Relaxed structures from a DFT study of Cu on C's site in Si2CN4 (Aea2)

They can include metastable forms and reference structures, such as a clean host or a free molecule. Learned potentials proposed many of the starting structures, and made any amorphous part.

A periodic cell (11 C, 1 Cu, 48 N and 24 Si atoms, net moment 1 μB), relaxed in HSE06 with forces of up to 0.23 eV/Å left:
84
Lattice="10.9346 0 0 5.4673 -6.963 -7.2743 5.4673 6.963 -7.2743" pbc="T T T"
C 16.406 -0.004 -14.35
Cu 11.025 -0.034 -13.893
N 19.278 -1.283 -12.002
C 13.702 0.099 -11.953
N 13.541 1.286 -12.029
C 19.127 -0.096 -11.939
N 13.852 -1.088 -11.847
N 18.98 1.095 -11.837
Si 11.43 2.822 -9.754
Si 13.169 -4.17 -9.719
Si 7.688 -4.101 -9.694
Si 10.454 -2.854 -9.748
Si 15.842 -2.755 -9.716
Si 16.967 2.802 -9.7
Si 14.203 4.12 -9.664
Si 8.719 4.179 -9.72
N 10.84 -1.209 -9.606
C 10.94 -0.014 -9.618
N 11.039 1.183 -9.599
N 16.004 -1.11 -9.415
C 16.383 0.024 -9.447
N 16.758 1.158 -9.42
N 11.667 -3.794 -8.952
N 17.151 -3.574 -8.963
N 8.957 -3.179 -8.961
N 12.933 3.163 -8.977
N 10.225 3.786 -8.968
N 14.386 -3.245 -8.941
N 7.507 3.249 -8.942
N 15.691 3.659 -8.932
Si 11.498 -4.173 -7.281
Si 6.07 -3.773 -7.281
Si 14.154 -2.849 -7.285
Si 8.87 -2.721 -7.309
Si 13.01 2.709 -7.319
Si 7.729 2.837 -7.29
Si 10.385 4.163 -7.293
N 8.669 -1.066 -7.156
N 13.196 1.048 -7.184
Si 15.826 3.833 -7.229
C 13.391 -0.126 -7.136
C 8.497 0.114 -7.137
N 8.367 1.3 -7.076
N 10.846 5.765 -7.057
N 11.03 -5.774 -7.044
N 13.54 -1.309 -7.047
N 5.771 -5.393 -6.911
N 13.034 -3.924 -6.529
N 7.564 -3.491 -6.509
N 10.328 -3.163 -6.514
N 15.701 -2.951 -6.531
N 6.184 2.909 -6.541
N 11.55 3.154 -6.524
N 14.303 3.479 -6.526
N 8.849 3.914 -6.534
N 5.211 5.286 -6.492
Si 7.693 -4.029 -4.88
Si 14.219 4.037 -4.902
Si 8.729 4.239 -4.852
Si 13.154 -4.238 -4.842
Si 4.903 -2.766 -4.827
Si 10.45 -2.808 -4.832
Si 6.055 2.748 -4.832
Si 11.438 2.824 -4.837
N 10.854 -1.187 -4.556
C 10.938 0.01 -4.575
C 5.505 -0.014 -4.452
N 11.021 1.207 -4.542
N 5.178 -1.164 -4.416
N 5.839 1.132 -4.414
N 11.639 -3.824 -4.103
N 6.164 -3.724 -4.139
N 3.413 -3.23 -4.105
N 8.922 -3.128 -4.077
N 12.967 3.148 -4.1
N 7.538 3.239 -4.104
N 4.771 3.645 -4.108
N 10.248 3.848 -4.113
N 2.886 -1.143 -2.238
C 2.687 0.038 -2.19
C 8.252 -0.027 -2.172
N 8.064 1.155 -2.236
N 8.446 -1.208 -2.058
N 2.48 1.219 -2.09

A periodic cell (11 C, 1 Cu, 48 N and 24 Si atoms, charge +1), relaxed in DD-RSH-CAM with forces of up to 0.18 eV/Å left:
84
Lattice="10.9346 0 0 5.4673 -6.963 -7.2743 5.4673 6.963 -7.2743" pbc="T T T"
C 16.39 0.027 -14.347
Cu 11.735 -0.366 -13.831
N 19.39 -1.178 -12.036
C 19.163 -0.008 -11.978
N 13.893 -1.118 -11.865
C 13.707 0.061 -11.905
N 13.484 1.232 -11.944
N 18.947 1.161 -11.891
Si 13.138 -4.152 -9.674
Si 7.675 -4.104 -9.689
Si 10.405 -2.805 -9.693
Si 15.856 -2.808 -9.691
Si 11.408 2.834 -9.722
Si 16.941 2.788 -9.721
Si 14.145 4.137 -9.702
Si 8.704 4.189 -9.71
N 10.771 -1.168 -9.522
N 16.162 -1.171 -9.452
C 10.907 0.016 -9.538
C 16.414 -0.01 -9.48
N 11.044 1.2 -9.522
N 16.668 1.153 -9.459
N 12.905 3.201 -8.954
N 15.633 3.64 -8.975
N 11.629 -3.758 -8.933
N 17.107 -3.714 -8.931
N 8.902 -3.159 -8.93
N 14.372 -3.226 -8.924
N 7.481 3.24 -8.945
N 10.199 3.793 -8.944
Si 11.454 -4.13 -7.263
Si 6.036 -3.996 -7.258
Si 14.173 -2.828 -7.269
Si 8.775 -2.74 -7.273
Si 13.021 2.757 -7.299
Si 7.735 2.862 -7.299
Si 15.715 3.898 -7.331
Si 10.392 4.185 -7.278
N 8.474 -1.088 -7.085
C 13.566 -0.042 -7.104
C 8.223 0.07 -7.076
N 13.333 1.125 -7.121
N 10.77 5.808 -7.065
N 11.07 -5.756 -7.035
N 5.868 -5.703 -6.958
N 13.797 -1.206 -7.049
N 7.963 1.236 -7.021
N 5.926 4.804 -6.597
N 12.97 -3.793 -6.516
N 7.52 -3.623 -6.495
N 10.256 -3.151 -6.505
N 15.686 -3.151 -6.512
N 11.57 3.195 -6.509
N 6.231 3.304 -6.457
N 14.284 3.632 -6.518
N 8.887 3.839 -6.505
Si 13.134 -4.163 -4.852
Si 14.194 4.123 -4.858
Si 7.665 -4.078 -4.847
Si 4.906 -2.788 -4.844
Si 10.41 -2.788 -4.834
Si 6.01 2.823 -4.769
Si 11.444 2.833 -4.833
Si 8.732 4.191 -4.827
C 5.467 0.016 -4.687
N 5.693 1.186 -4.745
N 10.763 -1.161 -4.577
N 5.244 -1.148 -4.608
C 10.943 0.017 -4.609
N 11.124 1.194 -4.596
N 11.626 -3.773 -4.099
N 6.145 -3.729 -4.108
N 3.409 -3.191 -4.093
N 8.888 -3.149 -4.091
N 7.506 3.244 -4.058
N 12.95 3.23 -4.081
N 4.743 3.72 -4.068
N 10.222 3.784 -4.081
N 2.892 -1.136 -2.23
C 2.723 0.043 -2.232
C 8.211 -0.013 -2.188
N 2.548 1.221 -2.177
N 7.979 1.154 -2.23
N 8.449 -1.183 -2.1

A periodic cell (11 C, 1 Cu, 48 N and 24 Si atoms, charge +1, net moment 2 μB), relaxed in DD-RSH-CAM with forces of up to 0.34 eV/Å left:
84
Lattice="10.9346 0 0 5.4673 -6.963 -7.2743 5.4673 6.963 -7.2743" pbc="T T T"
C 16.37 0.035 -14.342
Cu 12.077 -0.486 -13.637
N 13.661 -1.075 -12.16
N 19.415 -1.163 -12.047
C 19.163 0.002 -11.985
C 13.703 0.124 -11.923
N 18.921 1.166 -11.891
N 13.622 1.295 -11.787
Si 7.662 -4.105 -9.699
Si 13.131 -4.133 -9.669
Si 10.39 -2.81 -9.694
Si 15.865 -2.812 -9.666
Si 11.413 2.83 -9.716
Si 16.933 2.799 -9.72
Si 8.705 4.187 -9.715
Si 14.14 4.168 -9.692
N 10.762 -1.17 -9.541
N 16.152 -1.161 -9.462
C 10.899 0.014 -9.539
C 16.411 -0.001 -9.473
N 11.042 1.198 -9.512
N 16.662 1.164 -9.443
N 12.913 3.195 -8.952
N 15.628 3.661 -8.977
N 17.102 -3.754 -8.923
N 11.62 -3.746 -8.933
N 8.89 -3.163 -8.931
N 14.368 -3.217 -8.923
N 7.481 3.235 -8.95
N 10.201 3.792 -8.949
Si 11.447 -4.119 -7.263
Si 14.2 -2.857 -7.257
Si 8.754 -2.752 -7.271
Si 13.018 2.742 -7.295
Si 7.724 2.846 -7.308
Si 15.708 3.909 -7.333
Si 10.384 4.189 -7.288
Si 6.039 -4.174 -7.244
N 8.462 -1.096 -7.09
C 13.6 -0.058 -7.086
C 8.205 0.059 -7.08
N 13.322 1.103 -7.104
N 5.927 -5.848 -6.97
N 11.063 -5.749 -7.038
N 13.88 -1.213 -7.03
N 7.938 1.224 -7.024
N 10.725 5.818 -7.047
N 5.917 4.797 -6.593
N 12.958 -3.783 -6.511
N 7.525 -3.652 -6.495
N 15.694 -3.267 -6.505
N 10.249 -3.138 -6.505
N 11.566 3.209 -6.516
N 6.222 3.294 -6.457
N 14.28 3.627 -6.522
N 8.88 3.819 -6.516
Si 4.92 -2.825 -4.86
Si 14.188 4.133 -4.867
Si 8.704 4.202 -4.852
Si 13.125 -4.152 -4.847
Si 7.685 -4.029 -4.843
Si 10.415 -2.747 -4.838
Si 5.997 2.809 -4.771
Si 11.422 2.876 -4.835
N 5.26 -1.174 -4.657
C 5.48 -0.007 -4.708
N 5.703 1.167 -4.742
N 10.791 -1.121 -4.598
C 10.931 0.063 -4.609
N 11.074 1.247 -4.576
N 11.613 -3.755 -4.097
N 6.164 -3.741 -4.097
N 3.417 -3.193 -4.096
N 8.887 -3.079 -4.089
N 7.488 3.269 -4.056
N 12.926 3.273 -4.082
N 4.729 3.706 -4.069
N 10.203 3.858 -4.085
C 2.728 0.038 -2.252
N 2.571 1.218 -2.25
N 2.884 -1.145 -2.19
C 8.201 0.008 -2.17
N 7.965 1.172 -2.239
N 8.432 -1.162 -2.059

A periodic cell (11 C, 1 Cu, 48 N and 24 Si atoms, net moment 3 μB), relaxed in DD-RSH-CAM with forces of up to 0.29 eV/Å left:
84
Lattice="10.9346 0 0 5.4673 -6.963 -7.2743 5.4673 6.963 -7.2743" pbc="T T T"
C 16.412 -0.001 -14.364
Cu 10.944 0.009 -13.315
N 19.348 -1.238 -11.984
C 19.132 -0.064 -11.956
C 13.688 0.057 -11.96
N 13.476 1.231 -11.987
N 13.849 -1.125 -11.915
N 18.962 1.117 -11.91
Si 13.175 -4.17 -9.71
Si 7.681 -4.106 -9.682
Si 10.45 -2.848 -9.734
Si 15.861 -2.778 -9.708
Si 11.441 2.839 -9.734
Si 16.963 2.793 -9.704
Si 14.207 4.11 -9.68
Si 8.719 4.172 -9.709
N 10.798 -1.188 -9.608
C 10.944 -0.004 -9.605
N 11.089 1.181 -9.6
N 16.039 -1.122 -9.489
C 16.404 0.009 -9.501
N 16.765 1.141 -9.473
N 12.932 3.195 -8.951
N 11.678 -3.77 -8.944
N 17.155 -3.587 -8.934
N 8.961 -3.201 -8.948
N 14.394 -3.242 -8.939
N 7.5 3.241 -8.94
N 15.676 3.617 -8.929
N 10.217 3.769 -8.947
Si 11.506 -4.159 -7.279
Si 8.844 -2.754 -7.297
Si 14.178 -2.817 -7.289
Si 13.041 2.746 -7.299
Si 7.714 2.811 -7.292
Si 10.385 4.157 -7.28
Si 6.053 -3.862 -7.249
N 8.613 -1.106 -7.15
C 8.425 0.065 -7.152
N 13.255 1.094 -7.16
Si 15.837 3.861 -7.238
N 11.119 -5.786 -7.064
N 13.624 -1.248 -7.105
C 13.457 -0.074 -7.15
N 8.27 1.242 -7.119
N 10.768 5.785 -7.068
N 5.709 -5.4 -6.788
N 5.222 5.375 -6.677
N 13.024 -3.845 -6.522
N 7.566 -3.55 -6.506
N 10.304 -3.198 -6.513
N 15.706 -2.968 -6.525
N 6.186 2.956 -6.529
N 11.586 3.198 -6.513
N 14.322 3.536 -6.506
N 8.868 3.836 -6.524
Si 7.672 -4.065 -4.876
Si 14.222 4.058 -4.877
Si 8.74 4.188 -4.851
Si 13.148 -4.193 -4.847
Si 4.909 -2.764 -4.829
Si 10.435 -2.817 -4.841
Si 6.05 2.759 -4.831
Si 11.455 2.821 -4.84
N 10.784 -1.179 -4.603
C 10.942 0.003 -4.621
N 11.098 1.185 -4.599
N 5.166 -1.147 -4.467
C 5.484 -0.002 -4.496
N 5.802 1.142 -4.459
N 11.646 -3.79 -4.095
N 6.171 -3.696 -4.108
N 3.428 -3.237 -4.091
N 8.925 -3.189 -4.082
N 7.53 3.233 -4.091
N 12.965 3.188 -4.083
N 4.784 3.679 -4.104
N 10.242 3.797 -4.097
N 8.461 -1.2 -2.153
N 2.914 -1.146 -2.226
C 2.697 0.028 -2.213
C 8.255 -0.026 -2.21
N 8.047 1.149 -2.226
N 2.479 1.2 -2.159

A periodic cell (11 C, 1 Cu, 48 N and 24 Si atoms, charge -1, net moment 2 μB), relaxed in DD-RSH-CAM:
84
Lattice="10.9346 0 0 5.4673 -6.963 -7.2743 5.4673 6.963 -7.2743" pbc="T T T"
C 16.413 0.021 -14.356
Cu 21.382 -0.168 -13.928
N 13.866 -1.114 -11.901
C 13.694 0.066 -11.941
N 13.518 1.245 -11.944
C 19.054 -0.032 -11.78
N 18.942 1.166 -11.836
N 19.17 -1.209 -11.686
Si 7.739 -4.039 -9.759
Si 13.2 -4.149 -9.692
Si 10.471 -2.827 -9.731
Si 15.907 -2.753 -9.704
N 10.983 1.203 -9.658
Si 11.44 2.828 -9.746
Si 16.958 2.869 -9.673
Si 14.188 4.117 -9.651
Si 8.743 4.212 -9.707
C 10.922 0.012 -9.61
N 10.854 -1.177 -9.541
N 16.106 -1.092 -9.458
C 16.394 0.062 -9.473
N 16.669 1.221 -9.441
N 17.199 -3.596 -8.959
N 12.947 3.124 -8.958
N 10.245 3.8 -8.952
N 11.704 -3.748 -8.925
N 8.988 -3.17 -8.935
N 14.433 -3.228 -8.929
N 7.518 3.282 -8.932
N 15.696 3.747 -8.889
N 12.868 0.886 -7.352
Si 11.508 -4.136 -7.261
Si 6.085 -3.98 -7.296
Si 14.228 -2.868 -7.263
Si 8.834 -2.749 -7.285
Si 13 2.575 -7.309
Si 7.722 2.854 -7.281
Si 10.418 4.168 -7.279
C 13.357 -0.184 -7.19
Si 15.717 3.796 -7.159
N 11.071 -5.756 -7.055
N 8.537 -1.103 -7.091
C 8.381 0.075 -7.135
N 8.242 1.255 -7.144
N 10.814 5.8 -7.068
N 5.653 -5.571 -7.046
N 13.813 -1.266 -6.999
N 13.025 -3.842 -6.5
N 7.576 -3.613 -6.509
N 10.316 -3.149 -6.495
N 15.748 -3.113 -6.511
N 6.215 3.053 -6.513
N 14.339 3.061 -6.454
N 11.594 3.189 -6.522
N 8.9 3.855 -6.52
N 15.389 5.177 -6.273
Si 14.373 4.232 -5.059
Si 7.708 -4.07 -4.863
Si 13.158 -4.172 -4.815
Si 4.942 -2.778 -4.843
Si 10.442 -2.759 -4.821
Si 6.077 2.79 -4.819
Si 11.533 2.889 -4.827
Si 8.768 4.207 -4.844
N 5.223 -1.148 -4.563
N 10.776 -1.119 -4.593
C 5.541 -0.001 -4.569
C 10.957 0.066 -4.605
N 11.133 1.242 -4.57
N 5.871 1.139 -4.521
N 6.197 -3.7 -4.115
N 11.659 -3.718 -4.067
N 3.449 -3.195 -4.087
N 8.936 -3.16 -4.06
N 7.576 3.229 -4.077
N 13.037 3.27 -4.131
N 4.818 3.674 -4.073
N 10.28 3.846 -4.098
N 2.945 -1.104 -2.239
C 8.2 -0.022 -2.204
C 2.747 0.078 -2.243
N 8.057 1.162 -2.21
N 2.54 1.25 -2.198
N 8.344 -1.206 -2.147

A periodic cell (11 C, 1 Cu, 48 N and 24 Si atoms, charge -3), relaxed in DD-RSH-CAM with forces of up to 0.20 eV/Å left:
84
Lattice="10.9346 0 0 5.4673 -6.963 -7.2743 5.4673 6.963 -7.2743" pbc="T T T"
C 16.402 0 -14.368
Cu 10.931 -0.003 -13.523
N 13.913 -1.195 -11.825
C 13.746 -0.01 -11.773
C 19.059 0.011 -11.77
N 18.888 1.195 -11.828
N 19.188 -1.165 -11.634
N 13.621 1.166 -11.643
Si 7.722 -4.049 -9.764
Si 10.451 -2.824 -9.754
Si 11.419 2.824 -9.754
Si 14.146 4.051 -9.765
Si 13.162 -4.199 -9.716
Si 15.906 -2.845 -9.688
Si 16.898 2.847 -9.687
Si 8.708 4.2 -9.717
N 10.915 -1.194 -9.576
C 10.935 0 -9.596
N 10.955 1.193 -9.576
N 16.181 -1.173 -9.46
C 16.401 0.001 -9.481
N 16.622 1.175 -9.456
N 11.667 -3.782 -8.954
N 14.394 -3.262 -8.957
N 8.961 -3.137 -8.957
N 12.91 3.136 -8.958
N 7.477 3.265 -8.957
N 10.203 3.781 -8.955
N 17.145 -3.762 -8.927
N 15.658 3.763 -8.93
Si 11.478 -4.144 -7.284
Si 14.205 -2.888 -7.29
Si 8.859 -2.647 -7.309
N 8.872 -0.95 -7.298
N 12.994 0.95 -7.302
Si 13.011 2.647 -7.31
Si 7.664 2.89 -7.291
Si 10.392 4.144 -7.284
Si 6.166 -3.994 -7.198
C 13.391 -0.161 -7.198
C 8.477 0.162 -7.198
Si 15.705 3.991 -7.2
N 11.067 -5.779 -7.073
N 13.756 -1.285 -7.068
N 8.114 1.287 -7.071
N 10.802 5.779 -7.077
N 12.994 -3.85 -6.522
N 7.548 -3.234 -6.489
N 10.304 -3.166 -6.524
N 15.703 -3.128 -6.547
N 6.167 3.128 -6.546
N 11.566 3.167 -6.523
N 14.323 3.234 -6.488
N 8.876 3.851 -6.521
N 6.421 -5.362 -6.302
N 15.442 5.356 -6.304
Si 7.408 -4.402 -5.141
Si 14.46 4.401 -5.136
Si 4.908 -2.807 -4.869
Si 6.029 2.806 -4.868
Si 13.107 -4.147 -4.83
Si 10.324 -2.839 -4.825
Si 11.545 2.84 -4.824
Si 8.762 4.148 -4.83
N 5.18 -1.154 -4.613
N 10.695 -1.17 -4.617
C 5.468 0 -4.637
C 10.936 0.001 -4.634
N 5.755 1.153 -4.608
N 11.176 1.171 -4.612
N 6.125 -3.717 -4.101
N 11.609 -3.744 -4.081
N 8.859 -3.278 -4.121
N 3.391 -3.166 -4.107
N 7.545 3.166 -4.106
N 13.011 3.281 -4.121
N 4.811 3.715 -4.101
N 10.26 3.745 -4.082
N 8.291 -1.246 -2.258
C 8.161 -0.067 -2.251
C 2.773 0.068 -2.252
N 2.64 1.247 -2.264
N 2.918 -1.123 -2.205
N 8.019 1.125 -2.208

A periodic cell (12 C, 48 N and 24 Si atoms), relaxed in HSE06 with forces of up to 0.14 eV/Å left:
84
Lattice="10.9346 0 0 5.4673 -6.963 -7.2743 5.4673 6.963 -7.2743" pbc="T T T"
C 10.937 -0.002 -14.333
C 16.402 0 -14.318
N 13.838 -1.17 -11.863
N 19.303 -1.205 -11.872
C 13.67 0.017 -11.894
C 19.135 -0.018 -11.895
N 13.502 1.204 -11.875
N 18.965 1.168 -11.87
Si 13.131 -4.154 -9.699
Si 7.668 -4.138 -9.694
Si 10.408 -2.82 -9.703
Si 15.858 -2.812 -9.692
Si 11.463 2.819 -9.703
Si 16.947 2.812 -9.692
Si 14.202 4.138 -9.693
Si 8.739 4.154 -9.699
N 10.8 -1.192 -9.469
C 10.935 0 -9.491
N 11.07 1.191 -9.466
N 16.144 -1.171 -9.421
C 16.403 0 -9.447
N 16.662 1.17 -9.419
N 12.979 3.168 -8.95
N 11.62 -3.788 -8.946
N 17.092 -3.761 -8.945
N 8.892 -3.169 -8.95
N 14.355 -3.208 -8.939
N 7.515 3.208 -8.939
N 10.25 3.787 -8.946
N 15.712 3.759 -8.944
Si 6 -4.143 -7.274
Si 11.455 -4.148 -7.27
Si 8.735 -2.8 -7.275
Si 14.19 -2.837 -7.268
Si 7.681 2.835 -7.268
Si 13.133 2.799 -7.276
Si 10.415 4.148 -7.27
Si 15.87 4.14 -7.273
N 5.655 -5.78 -7.035
N 11.056 -5.77 -7.016
N 8.387 -1.165 -7.039
N 13.827 -1.209 -6.995
C 8.218 0.022 -7.046
C 13.654 -0.024 -7.046
N 8.05 1.208 -7.003
N 13.476 1.162 -7.047
N 10.813 5.771 -7.021
N 16.217 5.777 -7.036
N 7.511 -3.759 -6.524
N 12.972 -3.804 -6.52
N 10.245 -3.169 -6.52
N 15.705 -3.197 -6.522
N 6.165 3.192 -6.522
N 11.624 3.169 -6.519
N 8.898 3.804 -6.52
N 14.359 3.755 -6.524
Si 7.672 -4.127 -4.851
Si 4.927 -2.819 -4.851
Si 6.01 2.816 -4.851
Si 14.199 4.126 -4.853
Si 13.137 -4.164 -4.845
Si 10.414 -2.816 -4.842
Si 11.457 2.816 -4.841
Si 8.733 4.163 -4.845
N 5.252 -1.179 -4.608
N 10.807 -1.192 -4.585
C 5.469 -0.001 -4.627
C 10.935 0 -4.609
N 5.685 1.178 -4.598
N 11.062 1.193 -4.58
N 6.161 -3.762 -4.099
N 11.624 -3.797 -4.095
N 3.422 -3.199 -4.094
N 8.894 -3.17 -4.097
N 7.514 3.198 -4.094
N 12.977 3.17 -4.098
N 4.776 3.762 -4.1
N 10.246 3.797 -4.095
N 2.918 -1.173 -2.195
C 2.738 0.012 -2.193
C 8.199 -0.012 -2.192
N 8.018 1.172 -2.199
N 8.379 -1.197 -2.136
N 2.558 1.196 -2.142

A periodic cell (11 C, 1 Cu, 48 N and 24 Si atoms, charge +1, net moment 2 μB), relaxed in HSE06 with forces of up to 0.15 eV/Å left:
84
Lattice="10.9346 0 0 5.4673 -6.963 -7.2743 5.4673 6.963 -7.2743" pbc="T T T"
C 16.366 0.035 -14.327
Cu 11.998 -0.448 -13.642
N 13.677 -1.07 -12.103
N 19.396 -1.173 -12.03
C 19.16 0.001 -11.964
C 13.721 0.129 -11.899
N 18.938 1.176 -11.861
N 13.702 1.314 -11.726
Si 7.659 -4.112 -9.716
Si 13.126 -4.129 -9.693
Si 10.385 -2.819 -9.708
Si 15.854 -2.807 -9.686
Si 11.411 2.817 -9.724
Si 16.93 2.799 -9.737
Si 8.704 4.184 -9.731
Si 14.136 4.175 -9.705
N 10.783 -1.189 -9.523
C 10.895 0.004 -9.519
N 11.01 1.198 -9.475
N 16.206 -1.183 -9.402
C 16.424 -0.006 -9.438
N 16.642 1.172 -9.415
N 11.608 -3.774 -8.951
N 17.073 -3.796 -8.951
N 7.487 3.217 -8.973
N 12.92 3.179 -8.974
N 15.636 3.684 -9.003
N 10.21 3.809 -8.974
N 14.349 -3.189 -8.944
N 8.872 -3.144 -8.949
Si 15.703 3.937 -7.354
Si 6.051 -4.129 -7.266
Si 11.441 -4.123 -7.273
Si 14.193 -2.853 -7.271
Si 8.755 -2.758 -7.282
Si 13.017 2.745 -7.31
Si 7.718 2.85 -7.32
Si 10.383 4.189 -7.304
N 8.405 -1.12 -7.056
C 13.603 -0.058 -7.058
C 8.181 0.052 -7.056
N 13.335 1.111 -7.082
N 11.024 -5.738 -7.014
N 13.873 -1.222 -6.987
N 7.945 1.229 -7.002
N 10.763 5.806 -7.035
N 6.031 -5.833 -6.882
N 5.92 4.82 -6.6
N 12.966 -3.807 -6.536
N 7.538 -3.696 -6.505
N 15.698 -3.264 -6.529
N 10.26 -3.112 -6.525
N 11.551 3.187 -6.537
N 6.207 3.282 -6.48
N 14.267 3.654 -6.543
N 8.874 3.832 -6.538
Si 13.119 -4.156 -4.862
Si 4.923 -2.84 -4.87
Si 14.182 4.128 -4.88
Si 8.697 4.225 -4.871
Si 7.699 -4.059 -4.834
Si 10.411 -2.74 -4.848
Si 5.996 2.809 -4.787
Si 11.408 2.88 -4.849
N 5.303 -1.2 -4.66
C 5.497 -0.021 -4.706
N 5.699 1.164 -4.731
N 10.837 -1.128 -4.582
C 10.929 0.068 -4.59
N 11.024 1.263 -4.544
N 6.152 -3.788 -4.119
N 11.6 -3.771 -4.121
N 3.408 -3.181 -4.12
N 8.863 -3.027 -4.115
N 7.494 3.264 -4.081
N 12.922 3.253 -4.103
N 4.723 3.704 -4.085
N 10.206 3.89 -4.108
N 2.873 -1.153 -2.201
C 2.735 0.037 -2.248
N 2.6 1.227 -2.237
N 8 1.186 -2.23
C 8.204 0.01 -2.146
N 8.411 -1.169 -2.009

A periodic cell (11 C, 1 Cu, 48 N and 24 Si atoms, net moment 1 μB), relaxed in HSE06 with forces of up to 0.26 eV/Å left:
84
Lattice="10.9346 0 0 5.4673 -6.963 -7.2743 5.4673 6.963 -7.2743" pbc="T T T"
C 16.423 -0.007 -14.323
Cu 11.695 0.118 -13.464
N 13.123 1.061 -12.208
C 13.624 -0.036 -11.968
N 19.309 -1.196 -11.873
C 19.143 -0.008 -11.894
N 18.973 1.178 -11.85
N 13.999 -1.149 -11.785
Si 13.156 -4.161 -9.704
Si 7.68 -4.131 -9.704
Si 10.425 -2.829 -9.715
Si 15.866 -2.809 -9.711
Si 11.446 2.823 -9.707
Si 16.939 2.827 -9.698
Si 14.195 4.106 -9.712
Si 8.722 4.163 -9.702
N 10.812 -1.197 -9.487
N 16.16 -1.163 -9.491
C 10.945 -0.006 -9.508
C 16.39 0.012 -9.491
N 11.087 1.185 -9.493
N 16.607 1.189 -9.448
N 11.641 -3.794 -8.957
N 17.118 -3.707 -8.966
N 8.912 -3.175 -8.965
N 14.366 -3.195 -8.95
N 12.961 3.169 -8.961
N 15.699 3.763 -8.954
N 7.51 3.203 -8.948
N 10.232 3.783 -8.949
Si 11.479 -4.154 -7.283
Si 5.957 -4.041 -7.294
Si 8.751 -2.8 -7.295
Si 14.178 -2.8 -7.283
Si 7.688 2.822 -7.282
Si 13.135 2.822 -7.285
Si 10.41 4.144 -7.276
Si 15.908 4.12 -7.269
N 16.204 -5.59 -7.064
N 13.695 -1.193 -7.078
C 8.295 0.028 -7.077
C 13.604 0.001 -7.075
N 8.172 1.219 -7.061
N 11.114 -5.783 -7.018
N 8.436 -1.161 -7.045
N 13.499 1.193 -7.027
N 10.787 5.769 -7.022
N 5.754 5.527 -6.821
N 14.358 3.79 -6.551
N 12.989 -3.798 -6.525
N 7.495 -3.712 -6.548
N 10.249 -3.201 -6.532
N 15.716 -3.012 -6.528
N 6.152 3.051 -6.534
N 11.618 3.165 -6.526
N 8.883 3.825 -6.52
Si 13.149 -4.158 -4.852
Si 7.614 -4.145 -4.901
Si 10.397 -2.861 -4.854
Si 11.484 2.78 -4.853
Si 14.215 4.141 -4.873
Si 4.92 -2.767 -4.838
Si 6.012 2.807 -4.842
Si 8.769 4.129 -4.842
N 10.681 -1.216 -4.582
C 10.904 -0.036 -4.617
N 11.117 1.145 -4.608
N 5.278 -1.165 -4.468
C 5.486 0.013 -4.512
N 5.699 1.189 -4.487
N 6.135 -3.765 -4.11
N 11.634 -3.793 -4.103
N 8.9 -3.331 -4.1
N 3.417 -3.175 -4.1
N 7.517 3.227 -4.098
N 12.999 3.16 -4.116
N 4.783 3.764 -4.109
N 10.266 3.75 -4.103
N 8.37 -1.215 -2.254
C 8.212 -0.025 -2.264
N 2.912 -1.164 -2.197
C 2.715 0.017 -2.182
N 8.038 1.161 -2.249
N 2.521 1.2 -2.113

A periodic cell (11 C, 1 Cu, 48 N and 24 Si atoms, charge -2, net moment 1 μB), relaxed in HSE06 with forces of up to 0.25 eV/Å left:
84
Lattice="10.9346 0 0 5.4673 -6.963 -7.2743 5.4673 6.963 -7.2743" pbc="T T T"
C 16.416 -0.018 -14.331
Cu 11.277 0.236 -13.909
N 19.235 -1.237 -11.876
C 19.127 -0.044 -11.908
N 19.003 1.15 -11.872
N 13.929 -1.149 -11.764
C 13.721 0.043 -11.666
N 13.544 1.213 -11.505
Si 14.138 4.046 -9.783
Si 13.125 -4.202 -9.729
Si 7.696 -4.091 -9.654
Si 15.861 -2.867 -9.678
Si 10.436 -2.802 -9.745
Si 11.413 2.84 -9.732
Si 16.896 2.788 -9.697
Si 8.685 4.181 -9.702
N 10.957 -1.193 -9.638
C 10.964 0.008 -9.59
N 10.976 1.204 -9.501
N 16.167 -1.218 -9.419
C 16.419 -0.044 -9.446
N 16.689 1.122 -9.421
N 11.616 -3.808 -8.968
N 14.348 -3.259 -8.953
N 8.911 -3.054 -8.968
N 15.625 3.677 -8.976
N 17.114 -3.763 -8.902
N 7.456 3.247 -8.949
N 12.907 3.158 -8.942
N 10.185 3.78 -8.937
Si 11.449 -4.16 -7.29
Si 14.16 -2.867 -7.289
Si 8.862 -2.515 -7.306
N 9.077 -0.818 -7.341
Si 13.064 2.768 -7.284
Si 7.623 2.927 -7.268
Si 10.377 4.141 -7.266
Si 15.771 4.19 -7.305
Si 6.201 -3.817 -7.163
C 8.547 0.245 -7.176
N 15.89 5.819 -7.175
N 13.642 -1.261 -7.115
C 13.52 -0.07 -7.113
N 13.379 1.118 -7.067
N 11.05 -5.787 -7.031
N 8.054 1.319 -6.978
N 10.855 5.75 -7.035
N 6.101 3.2 -6.553
N 12.974 -3.864 -6.531
N 10.279 -3.167 -6.539
N 15.666 -3.096 -6.529
N 11.553 3.124 -6.506
N 14.294 3.663 -6.512
N 8.849 3.89 -6.512
N 7.5 -2.938 -6.443
N 6.652 -5.191 -6.315
Si 7.508 -4.244 -5.064
Si 5.985 2.839 -4.89
Si 14.163 4.095 -4.869
Si 13.118 -4.19 -4.846
Si 10.344 -2.901 -4.838
Si 4.881 -2.777 -4.842
Si 11.44 2.758 -4.822
Si 8.722 4.202 -4.818
N 5.101 -1.119 -4.562
C 10.922 -0.074 -4.582
C 5.399 0.038 -4.613
N 11.106 1.117 -4.569
N 5.679 1.203 -4.605
N 10.744 -1.257 -4.547
N 8.845 -3.299 -4.155
N 11.594 -3.861 -4.11
N 6.123 -3.665 -4.077
N 3.365 -3.18 -4.097
N 7.487 3.211 -4.112
N 12.948 3.158 -4.071
N 4.744 3.749 -4.119
N 10.225 3.726 -4.077
N 8.266 -1.26 -2.339
C 8.145 -0.073 -2.299
N 2.897 -1.135 -2.182
C 2.779 0.059 -2.183
N 8.001 1.125 -2.237
N 2.683 1.254 -2.148
